Computed values

With r2SCAN+SOC, we obtain for the (100) La₃Si₂C₂ surface (I4/mmm) (3.8 Å thin film) a calculated band gap of 0.0 eV.
Experiment gives bulk CaSnO3 (R-3) a band gap of 4.4 eV (powder, optical absorption). Calculations on the (101̄1) ilmenite-type calcium stannate surface (13.6 Å thin film) with HISS+SOC yield a calculated band gap of 4.6 eV.
With r2SCAN, we obtain for the (010) ZrRhAs surface (Pnma) (5.9 Å thin film) a mean distance to the nearest neighbour of 2.528 Å, a distance between the film's outermost nuclei of 4.217 Å and a shortest distance between two atoms of 2.317 Å.
Calculations on the (100) Sc₂HfGe₂ surface (P4/mbm) (3.6 Å thin film) with r2SCAN yield a surface energy of 1.9 J/m².
Calculations on the (110) plutonium diantimonide surface (Cmce) (4.3 Å thin film) with optPBE-vdW (remark: doubtful: it includes the strain energy of another functional's geometry) yield a surface energy of 0.6 J/m².
With optB88-vdW, we obtain for CaMg₃ (P6₃/mmc) a calculated band gap of 0.0 eV.
With r2SCAN+SOC, we obtain for neutral Xeᵢ in ZrPtAl (P6̄2c) (supercell size: 36 atoms) (remark: doubtful: the average over energy may be far from the value at the Fermi level itself, and can even change the other way) a density of states within about 0.4 eV of the Fermi level of 0.393 states/eV per atom.
With r2SCAN, we obtain for the (001) Pd₈InGa₂ surface (Immm) (18.2 Å thin film) a mean distance to the nearest neighbour of 2.598 Å, a distance between the film's outermost nuclei of 16.38 Å and a shortest distance between two atoms of 2.493 Å.